crystal; space group; case; observed; theory; remark; result
Ti2Rh2AsP; P-4m2; on the lattice of Zr2Rh2AsP; -; HLE16; doubtful; "mean electronic relative permittivity 22.57; long-wavelength refractive index (mean over directions) 4.751"
Sr2AsCl; R-3m; +3% biaxial strain in the (0001) plane, other dimensions held; -; GGA-PBEsol; doubtful; "mean electronic relative permittivity 5.735; long-wavelength refractive index (mean over directions) 2.395"
BaMgAsBr; P4/nmm; +2% biaxial strain in the (110) plane; -; DFT-LDA; doubtful; "mean electronic relative permittivity 7.374; long-wavelength refractive index (mean over directions) 2.716"
Sc3In3Al2N8; P2/m; -; -; r2SCAN+D3(BJ); -; "mean electronic relative permittivity 7.492; long-wavelength refractive index (mean over directions) 2.737"
RbCuCl2; C2/m; -; -; r²SCAN; -; "mean electronic relative permittivity 2.143; long-wavelength refractive index (mean over directions) 1.464"
Na2Al2Po3Te; Fmm2; -; -; GGA-PBEsol; doubtful; "mean electronic relative permittivity 9.940; long-wavelength refractive index (mean over directions) 3.153"
Bi3SbS4Te2; Cm; -; -; r2SCAN+D3(BJ); doubtful; "mean electronic relative permittivity 15.88; long-wavelength refractive index (mean over directions) 3.985"
RbScF2Br2; P4/mmm; -; -; r2SCAN+D3(BJ); -; "mean electronic relative permittivity 2.847; long-wavelength refractive index (mean over directions) 1.687; birefringence (extraordinary less ordinary index) 0.186"
scandium dioxide; C2/m; -; -; GGA-PBEsol; -; "mean electronic relative permittivity 4.890; long-wavelength refractive index (mean over directions) 2.211"
titania; C2/m; -; "TiO2 (P42/mnm): electronic permittivity 6.34 (average over crystal directions); TiO2 (phase not stated): refractive index 2.7 (in the visible)"; SOGGA11; -; "mean electronic relative permittivity 5.841; long-wavelength refractive index (mean over directions) 2.417"
Hf2ZrSiO8; I-4; -; -; r²SCAN; -; "mean electronic relative permittivity 4.439; long-wavelength refractive index (mean over directions) 2.107; birefringence (extraordinary less ordinary index) -0.068"
KNaHOCl; Pm; -; -; r²SCAN; -; "mean electronic relative permittivity 2.307; long-wavelength refractive index (mean over directions) 1.519"